DFT results

According to PBEsol, the (001) facet of wulfenite (PbMoO₄) in I4₁/a, no. 88 (6.0 Å slab) has a surface energy of 0.24 J/m².
At the PBE level, the Ta-W compound TaW in Cmmm, no. 65 shows a density of states within about 0.2 eV of the Fermi level of 0.678 states/eV per atom and a mean Fermi velocity of 6.951 10⁵ m/s.
At the PBE level, the (11-20) facet of Ni-Cu compound NiCu₃ in R-3m, no. 166 (7.5 Å slab) (remark: doubtful: it includes the strain energy of another functional's geometry) shows a surface energy of 2.14 J/m².
According to rigid-ion Morse (force field), θ-Al₂O₃ has a volume of 8.9 Å³ per atom. Experiment gives Al2O3 (C2/m) a volume of 9.37 Å³/atom (diffraction).
At the PBE+D3(BJ) level, a (11-20) film of CdSiAs2 (about 8 Å thick (on the ordered crystal's own axes), with Bi for the outermost As) shows a calculated smallest direct gap of 0.427 eV.
According to PBE, the (111) L12 TaCo₃ surface in Pm-3m, no. 221 (4.2 Å slab) has a surface energy of 2.65 J/m².
At the PBEsol level, a neutral vacancy on the Sn sublattice (V_Sn) in ordered Sn₀.₅Si₀.₅C in P6₃mc, no. 186 (32-site supercell) shows a mean outward shift of the defect site's first shell of neighbours of 0.065 Å and a largest shift of a host atom of 0.159 Å.
At the PBE level, a neutral vacancy on the Ga sublattice (V_Ga) in ordered Ga₀.₅Al₀.₅As₀.₅Sb₀.₅ in R3m, no. 160 (28-site supercell) shows a mean outward shift of the defect site's first shell of neighbours of -0.350 Å and a largest shift of a host atom of 0.421 Å.